When LN-type TiZnO3 (-3% biaxial strain parallel to (0001)) is calculated with r²SCAN, the volume is 9.9 Å³ per atom.

When SnVS2Se2 (space group P-3m1, trigonal) is calculated with r2SCAN+rVV10, the volume is 22.0 Å³ per atom.

When wurtz-stannite ZnCu2SiS4 (+1.5% [001] uniaxial strain) is calculated with PET-MAD-S 1.6 (machine-learned potential), the volume is 18.1 Å³ per atom. In the lab, unstrained ZnCu2SiS4 (Pmn21) shows a volume of 18.26 Å³/atom (296 K, diffraction).

We ran GGA-PBEsol on AlPt2MgBa (space group I-4m2, tetragonal) and found that its volume is 21.2 Å³ per atom.

We ran HSE on In2NaRbSi2 (space group P4mm, tetragonal) and found that its volume is 28.7 Å³ per atom.

We ran rVV10 on Sn2Te2S (space group C2/m, monoclinic) and found that its volume is 29.9 Å³ per atom.

When Ru3YLa2Si6 (space group C2/m, monoclinic) is calculated with r²SCAN, the volume is 18.8 Å³ per atom.

We ran GGA-PBEsol on Tl2Al2SSe3 (space group P3m1, trigonal) (-2% biaxial strain parallel to (0001)) and found that its volume is 21.8 Å³ per atom.

When AlZnAsO (space group Pca21, orthorhombic) is calculated with GGA-PBEsol, the volume is 16.3 Å³ per atom.

We ran GGA-PBEsol on Ge5S2Se2Te (space group R3m, rhombohedral) (remark: doubtful: it relaxed to a cell whose proportions differ from the given one's by over 8%) and found that its volume is 21.6 Å³ per atom.

We ran r2SCAN+D3(BJ) on SnTaZrS6 (space group P3m1, trigonal) (at 3 gigapascals) and found that its volume is 20.2 Å³ per atom.

When Na2SnZrSe4 (space group P2/m) is calculated with r²SCAN, the volume is 24.9 Å³ per atom.

We ran EAM (force field) on Cu2AuPt2 (space group C2/m, monoclinic) and found that its volume is 13.7 Å³ per atom.

When Zn2SSe (space group P3m1) is calculated with r²SCAN, the volume is 21.1 Å³ per atom.

When SnZrRaBaO6 (space group F-43m, cubic) is calculated with MS0, the volume is 14.7 Å³ per atom.

When ZnSr2O2I2 (space group C2/m, monoclinic) is calculated with GGA-PBEsol, the volume is 23.9 Å³ per atom.

When B2 RuTi is calculated with MS0, the volume is 14.5 Å³ per atom. In experiments on it, the volume is 14.42 Å³/atom (diffraction).

When RhPtAl2 (space group Cmmm) is calculated with r2SCAN+SOC, the volume is 13.8 Å³ per atom.

When Ru3PtAl4 (space group Pmmm) is calculated with OFR2, the volume is 13.4 Å³ per atom.

We ran HSE on Ta2BaF6 (space group P-31m, trigonal) and found that its volume is 15.0 Å³ per atom.

We ran mBEEF on ordered CaS0.5Te0.5 (space group R3m, rhombohedral) and found that its volume is 38.2 Å³ per atom.

When GaLaSe2 (space group P21, monoclinic) (at 4 gigapascals) is calculated with HSE, the volume is 23.5 Å³ per atom.

We ran rSCAN on ZnCuBaAs2 (space group I-4m2, tetragonal) and found that its volume is 21.8 Å³ per atom.

We ran HSE12s on Ni5Ta (space group Cmmm, orthorhombic) and found that its volume is 11.4 Å³ per atom.

When Ti2Si2O7 (space group C2/m, monoclinic) is calculated with r²SCAN (remark: doubtful: it relaxed to a cell whose proportions differ from the given one's by over 8%), the volume is 11.0 Å³ per atom.

When O1-NiO2 (space group P-3m1) is calculated with SCAN+rVV10, the volume is 9.7 Å³ per atom.

We ran HSE on RhB (space group I4/mmm) and found that its volume is 11.6 Å³ per atom.

When ZnBa3O (space group Pm-3m, cubic) is calculated with HSE, the volume is 33.0 Å³ per atom.

When In4Al2P3As3 (space group P3m1) (at 4 GPa) is calculated with OFR2, the volume is 23.6 Å³ per atom.

When BaHOBr (space group P63mc, hexagonal) is calculated with r2SCAN+D3(BJ), the volume is 23.4 Å³ per atom.

We ran r²SCAN on BeSe (space group P42/mnm) and found that its volume is 18.1 Å³ per atom.

We ran rVV10 on GaIrS (space group Pmn21, orthorhombic) and found that its volume is 17.3 Å³ per atom.